| Crystal | Symmetry | System | Functional | Remark | Result | experiment |
|---|---|---|---|---|---|---|
| beta-gallium nitride | - | - | DFT-PBEsol | - | calculated Eg (direct) 1.727 eV | band gap 3.3 eV (cubic) |
| CuAu-ordered GaP₀.₅As₀.₅ | P4̄m2 | - | PET-OMAD-S (machine-learned potential) | without LO-TO splitting | top zone-centre optical mode 340 cm⁻¹ | - |
| InNa3Se2 | Pmmm | at 1 GPa | DFT-r2SCAN | doubtful: the k-mesh, or the interpolation on it, may be too coarse | cell volume per atom 29.8 Å^3/atom | - |
| tetragonal rutile tin dioxide | - | under uniaxial strain of -1.5% in the [001] direction | DFT-PBEsol | - | cell volume per atom 12.2 Å^3/atom | unstrained SnO2 (P42/mnm): volume 11.91 Å³/atom (diffraction) |
| Cr₂NbHf₂C₅ | R3m | spins antiparallel between neighbouring (101̄0) planes | DFT-PBE | - | cell volume per atom 10.7 Å^3/atom | - |
| ZnSnO2 | P4/nmm | - | DFT (LDA) | - | electron band mass 0.38 mₑ | - |
| BaCuO2 | Pmma | - | DFT-HSE06 | - | net magnetization 0.25 μB/atom | - |
| rocksalt magnesium oxide | - | +1.6% biaxial strain in (111), no Poisson relaxation | PET-OMat-S (machine-learned potential) | - | energy relative to the unstrained structure 5.845 meV per atom; half-trace of the in-plane stress tensor (compression negative) 5.879 GPa | - |
| ZrC | R3m | - | rev-vdW-DF2 | - | cell volume per atom 13.3 Å^3/atom | ZrC (Fm-3m): volume 12.98 Å³/atom (298 K, diffraction) |
| La₄N₂Se₃ | Pnnm | - | MACE-MPA-0+D3(BJ) (machine-learned potential) | doubtful: it relaxed to a cell whose proportions differ from the given one's by over 8% | cell volume per atom 24.7 Å^3/atom | - |
| Ca₂PCl | P3m1 | - | DFT-PBEsol | - | D_calc 2.196 g cm⁻³; ⟨dNN⟩ 2.779 Å; a 4.215 Å; c 7.205 Å; average P-site bond length (6 nearest neighbors) 2.816 Å | - |
| Nb₂Ta₄N₃ | Cm | - | DFT-r2SCAN | - | mean density of states in a window of roughly ±0.2 eV centred on EF 0.343 states/eV per atom | - |